Simulation summary

Hf2ZrIn [I4/mmm] | r2SCAN | volume: 22.0 Å³/atom
Na6Ge2S7 [C2/c] | r2SCAN | volume: 23.0 Å³/atom; vs measured: volume 23.06 Å³/atom (diffraction)